Simulation summary

crystal; space group; system; theory; remark; result; measured
orthorhombic Hg2 Li1 Te4 Tl1; Ama2, No. 40; -; DFT (PBEsol); -; "crystallographic density Dx 6.894 g/cm³; mean nearest-neighbour distance 2.754 Å; lattice constant a 9.173 Å; unit-cell parameter b 9.163 Å; unit cell dimension c 12.87 Å"; -
cubic Co1 Ge1 Mn1 Rh1; F-43m, No. 216; -; PET-OMat-S (machine-learned potential); -; "longitudinal sound speed in the polycrystalline material 5.390 km/s; speed of sound (shear waves, polycrystal) 2.665 km/s; Debye temperature (elastic) 378.6 K"; -
Mg2LaAs2; P-3m1; -; DFT (PBEsol); -; density of states within about 0.2 eV of the Fermi energy 0.375 states/eV per atom; -
monoclinic C₆H₆N₂O₄S; Cc, No. 9; at 3 GPa; r2SCAN+D3(BJ); doubtful; reciprocal of the direction-averaged inverse hole effective mass 2.277 mₑ; -
MgLaIrGe2; I-4m2; +2.4% uniaxial strain along [001]; DFT-LDA; -; density of states within about 0.2 eV of the Fermi energy 0.500 states/eV per atom; -
monoclinic Pd3 Se7 Ta1 Te1; Pm, No. 6; under uniaxial strain of -1.2% in the [001] direction; rVV10; -; atomic volume 22.8 A^3/atom; -
Ir21B6Sn2; Fm-3m; -; DFT (PBEsol); -; atomic volume 12.9 A^3/atom; -
CaCu2Al; R-3m; on the lattice of BaCu2Al; DFT (PBEsol); -; "mean nearest-neighbour distance 2.634 Å; average distance from the Ca site to its 14 nearest neighbors 3.555 Å"; -
hexagonal Ge1 Ta1 W1; P-62m, No. 189; -; r2SCAN meta-GGA; -; atomic volume 16.0 A^3/atom; -
monoclinic silica (SiO₂); Cc, No. 9; +0.75% (001) biaxial strain; r2SCAN0; -; calculated Eg^dir 8.457 eV; unstrained SiO2 (P42/mnm): optical gap 8.75 eV (single crystal, 290 K, optical absorption threshold)
orthorhombic Co1 Fe1 Ni1 V1; Pmmm, No. 47; -; MACE-MPA-0 (machine-learned potential); -; "Voigt–Reuss–Hill shear modulus 113.5 GPa; Young's modulus (Voigt–Reuss–Hill average) 289.2 GPa; Voigt-Reuss-Hill Poisson ratio ν_VRH 0.274; longitudinal sound speed in the polycrystalline material 6.637 km/s; speed of sound (shear waves, polycrystal) 3.705 km/s; Debye temperature (elastic) 547.8 K"; -
orthorhombic Cd3 Hg2 Se4 Te1; Imm2, No. 44; -; MACE-MPA-0 (machine-learned potential); -; incompressibility 38 GPa; -
orthorhombic Co4 Cu3 Fe1; Pmmm, No. 47; +1% (100) biaxial strain; PET-OMat-S (machine-learned potential); -; "strain energy 1.118 meV atom⁻¹; mean in-plane stress (negative in compression) 1.459 GPa"; -
monoclinic C₄H₁₂Ag₂N₄O₈Pt; P2₁/c, No. 14; at 1.5 GPa; rVV10; -; CBM effective mass 1.73 mₑ; -
ZnLuAlTe4; I-4; -; DSH; -; calculated Eg^dir 2.887 eV; -
monoclinic As1 S4 Ti1; P2/m, No. 10; -; BEEF-vdW; -; atomic volume 22.1 A^3/atom; -
monoclinic Co6 Pd1; C2/m, No. 12; -; r2SCAN meta-GGA; -; "crystallographic density Dx 9.500 g/cm³; mean nearest-neighbour distance 2.465 Å; lattice constant a 8.386 Å; unit-cell parameter b 2.546 Å; unit cell dimension c 7.561 Å; β (conventional cell) 95.09 deg"; -
Fe13Ga3; Amm2; at 5 GPa; r2SCAN meta-GGA; -; magnetic moment per atom 2.07 μB/atom; -
Mg2ZnHgSe4; Cm; -2% uniaxial strain along [100]; HSE06 hybrid DFT; -; calculated energy band gap 2.05 eV; -
rhombohedral Fe3 Zn1; R-3m, No. 166; -; DFT-LDA; doubtful; atomic volume 10.3 A^3/atom; -
tetragonal Ba1 Pb6 Zn1; P4/mmm, No. 123; -; r2SCAN+SOC; -; density of states within about 0.2 eV of the Fermi energy 0.386 states/eV per atom; -
rhombohedral Ba3 Se4 Zn1; R-3c, No. 167; under uniaxial strain of +1.6% in the [0001] direction, other dimensions fixed; GW (G₀W₀@HSE06); -; calculated energy band gap 3.09 eV; -
monoclinic Co7 Fe2 Ni3; Cm, No. 8; -; WC; -; "density of states within about 0.4 eV of the Fermi energy 1.032 states/eV per atom; spin polarisation in the vicinity of the Fermi level -53.94 %; maximum spin magnetic moment on a single atom 2.538 Bohr magnetons"; -
NiAs-type titanium monoselenide; -; -; r2SCAN meta-GGA; -; lowest ω_opt(Γ) (< 0 if imaginary) 170.4 cm-1; -